Computed values

Zr4CuZnGa2 in R-3m; PET-OMat-S (machine-learned potential); elastic constant C44: 18.78 GPa; Poisson's ratio (Hill average): 0.427; longitudinal speed of sound in a polycrystal: 4.289 km/s; transverse speed of sound in a polycrystal: 1.528 km/s; elastic Debye temperature: 195.4 K
Hf3Pt4Ge4 in Immm; r2SCAN; density: 14.32 g/cm³; mean distance to the nearest neighbour: 2.564 Å; lattice constant a: 4.066 Å; lattice constant b: 6.877 Å; lattice constant c: 13.32 Å; mean distance from the Pt site to its 10 nearest neighbours: 2.767 Å
ScSbSeTe2, ultrathin sheet; PBEsol (remark: doubtful); electron affinity: 4.6 eV
RbSmO2 in R-3m, +1.5% uniaxial deformation along [0001]; PBEsol; lattice constant a: 3.548 Å; lattice constant c: 19.57 Å; density: 6.256 g/cm³; mean distance to the nearest neighbour: 2.498 Å; shortest distance from Sm to its first shell of neighbours: 2.352 Å; longest distance from Sm to its first shell of neighbours: 2.352 Å [lab value: unstrained RbSmO2 (R-3m): a = 3.595, c = 19.55 Å (diffraction)]
moganite (SiO2) in C2/c, +0.8% biaxial strain in the (010) plane; PBEsol; volume: 13 Å³/atom [lab value: unstrained SiO2 (C2/c): volume = 12.67 Å³/atom (298 K, diffraction)]
Ca3HfTiMnO9 in P3m1; DD-r²SCANH; calculated band gap: 3.8 eV
Hf2MnRh in P4/mmm; r²SCAN-L; formation energy: -0.6 eV/atom
KTlI2 in R-3m, pressurized to 2 GPa; HSE06; volume: 40 Å³/atom
Ba2Sr2SiGe in P-4m2; r2SCAN; lattice constant a: 5.551 Å; lattice constant c: 7.849 Å; density: 3.780 g/cm³; mean distance to the nearest neighbour: 3.393 Å
MnNi5P in P4/mmm; r2SCAN (remark: doubtful: it includes the strain energy of another functional's geometry); formation energy: -0.3 eV/atom
LiInO2 in R-3m; optPBE-vdW; formation energy: -1.8 eV/atom
Co2BiCu2In in P3m1; PBEsol; formation energy: 0.3 eV/atom
monoclinic ZrO2; HSE06@PBE; calculated smallest direct gap: 5.603 eV [lab value: smallest direct gap = 5.3 eV (monoclinic, electron energy loss spectroscopy)]
Sn5Pb2Si3 in Imm2, +0.5% biaxial strain parallel to (001); PBEsol; density of states within about 0.2 eV of the Fermi level: 0.174 states/eV per atom; energy relative to the unstrained cell: 0.271 meV/atom; mean in-plane stress, positive in tension: 0.298 GPa
Cd3Hg3S4Te2 in P3m1; MACE-MPA-0 (machine-learned potential); bulk modulus: 41 GPa
FeNb2S6 in Cc; r²SCAN+D3(BJ); formation energy: -1.0 eV/atom
Cd3Y3RhCuZn in P-62c, cell parameters taken from Mg3Y3RhCuZn; r2SCAN; mean distance to the nearest neighbour: 2.843 Å; mean distance from the Cd site to its 12 nearest neighbours: 3.115 Å
SnHf2SSe5 in Cm; MS-PBEl (remark: doubtful); electron effective mass: 0.62 m_e
ZrHf3Si3Ge in Pm, cell parameters taken from ZrTi3Si3Ge; r2SCAN; density of states within about 0.2 eV of the Fermi level: 0.232 states/eV per atom
YScGaN3 in Imm2, pressurized to 5 GPa; r2SCAN; hole mass (harmonic mean over directions): 0.503 m_e
C8H4N2 in P21/c, at 2 GPa; HSE06+D3; volume: 10 Å³/atom [lab value: C8H4N2 (P21/c) at ambient pressure: volume = 11.77 Å³/atom (293 K, diffraction)]
β-KrF2, pressurized to 4 GPa; B1WC; calculated smallest direct gap: 4.879 eV
CaFeSb2 in P4/nmm, pressurized to 3 GPa; LDA; magnetic moment: 0.0 μB/atom
Ga6P2AsSb3 in P3m1; HSE06 (remark: doubtful: the gap is so narrow that the bands may be inverted); hole mass (harmonic mean over directions): 0.125 m_e